At the PBEsol level, ordered Mg0.5Zn0.5VO3 (Amm2) shows an incompressibility of 124 GPa. According to HSE06+D3, ZrW2O8 (P-3m1) (remark: doubtful: the cell is unstable against strain in DFT) has an incompressibility of 35 GPa. As measured, ZrW2O8 (alpha, cubic, P213) has a bulk modulus of 74.5 GPa (300 K, resonant ultrasound). At the PBEsol level, AlMn4C2As (P-6m2) shows an incompressibility of 202 GPa. At the HSE06+D3(BJ) level, InBi4Te7 (P-3m1) shows an incompressibility of 45 GPa. According to PBEsol, Ti3NiAgAl (I4/mmm) has an incompressibility of 124 GPa. According to PBEsol, NiRhF6 (P312) has an incompressibility of 77 GPa. According to PET-MAD-S 1.6 (machine-learned potential), PdCu3Ta6 (Amm2) has an incompressibility of 172 GPa. According to PET-OMAD-S (machine-learned potential), CuCa2Ge2 (C2/m) has an incompressibility of 58 GPa. According to MACE-MPA-0 (machine-learned potential), Co11Ir (P-6m2) has an incompressibility of 209 GPa. At the PET-MAD-S 1.6 (machine-learned potential) level, AlN (P42/mnm) shows an incompressibility of 184 GPa. In experiments on AlN (wurtzite, P63mc), the bulk modulus is 210 GPa (300 K, adiabatic, derived from single-crystal stiffnesses). At the PBEsol level, Y4Co4InGa (P4/m) shows an incompressibility of 93 GPa. According to HSE06, Ir3YB2 (P6/mmm) has an incompressibility of 271 GPa. According to PET-OMAD-S (machine-learned potential), Zr6InC (R-3) has an incompressibility of 103 GPa. According to AM05, Sc2O3 (R-3c) has an incompressibility of 182 GPa. When Sc2O3 (Ia-3) is measured, the bulk modulus is 154 GPa. According to PET-OMat-S+D3(BJ) (machine-learned potential), Al4GaN3As2 (P1) has an incompressibility of 123 GPa. At the PET-OMat-S (machine-learned potential) level, ordered Cd0.2Hg0.4Zn0.4S (Cm) shows an incompressibility of 57 GPa. At the MACE-MPA-0 (machine-learned potential) level, ScCuSe2 (P3m1) shows an incompressibility of 66 GPa. According to PBEsol, Al2Mn2V3 (R-3m) has an incompressibility of 192 GPa. According to PET-OMat-S (machine-learned potential), TiMnFePt (F-43m) has an incompressibility of 154 GPa. According to PET-OMat-S (machine-learned potential), Ga3Al3PAs5 (R3) has an incompressibility of 64 GPa. According to PET-OMat-S (machine-learned potential), FeNi4Al3 (Cmmm) (remark: not the ground state) has an incompressibility of 162 GPa. At the PBEsol level, Cs2BaThS4 (P2/m) shows an incompressibility of 36 GPa. According to PET-MAD-S 1.6 (machine-learned potential), Cu4Pt3 (R3) has an incompressibility of 175 GPa. According to PBEsol, TaSrNO2 (Pmc21) has an incompressibility of 173 GPa.